Simulation summary

PBEsol, at 300 K with vibrations, on the crystal relaxed again in that run on strontianite (SrCO3) finished: volume = 13.0 Å³ per atom [observed: volume = 12.95 Å³/atom (diffraction)]